compound & symmetry & system & theory & remark & highest zone-center phonon frequency [cm-1] & measured \\
\hline
theta-Al2O3 & C2/m & under biaxial strain of +1% in the (001) plane & DFT-PBEsol & without LO-TO splitting & 812 & unstrained Al2O3 (corundum, R-3c): highest zone-centre phonon = 751 cm⁻¹ (ceramic, Raman backscattering) \\
IBr3 & P-1 & - & HSE06+D3 & without LO-TO splitting & 239 & - \\